Simulation summary

## HgCd2SeS2 [Cmc21]
HSE06 results
calculated smallest valence-to-conduction band separation at the same k-point: 1.39 eV

## ScIn3S6 [R3]
HSE06 results
calculated smallest valence-to-conduction band separation at the same k-point: 2.50 eV

## Pr2CF2 [P-3m1]
HSE06+D3 results
remark: 4f levels left out
calculated smallest valence-to-conduction band separation at the same k-point: 1.54 eV

## Mg3Ga4O9 [Cmm2]
HSE06 results
calculated smallest valence-to-conduction band separation at the same k-point: 3.57 eV
ρ: 4.28 g/cm^3
energy above the convex hull of competing phases: 173 meV atom⁻¹

## Cd3Te2S [Imm2]
HSE06 results
calculated smallest valence-to-conduction band separation at the same k-point: 1.42 eV

## Bi6FeNb3O18 [P1]
HSE06 results
calculated smallest valence-to-conduction band separation at the same k-point: 3.74 eV

## BaCu2O2 [I41/amd]
r²SCAN+rVV10 results
calculated smallest valence-to-conduction band separation at the same k-point: 1.56 eV

## Ga4SnSb2Te [I-4]
HSEsol results
calculated smallest valence-to-conduction band separation at the same k-point: 0.71 eV
calculated band-gap energy (incl. SOC): 0.42 eV
ρ: 5.59 g/cm^3
energy above the convex hull of competing phases: 24 meV atom⁻¹

## monticellite (calcium magnesium orthosilicate) [Pnma]
HSE06 results
calculated smallest valence-to-conduction band separation at the same k-point: 6.52 eV
ρ: 3.05 g/cm^3
energy above the convex hull of competing phases: -17 meV atom⁻¹
experiment: density = 3.04 g/cm³ (olivine, X-ray cell)

## CuInSeS [Cc]
HSE06 results
calculated smallest valence-to-conduction band separation at the same k-point: 1.01 eV
experiment: CuInSeS (alloy, I-42d): band gap = 1.2 eV

## Ca5TaN5 [Pbcm]
HSE06 results
calculated smallest valence-to-conduction band separation at the same k-point: 2.58 eV

## SmBiTe3 [R3m]
HSE06 results
remark: 4f levels left out
calculated smallest valence-to-conduction band separation at the same k-point: 1.45 eV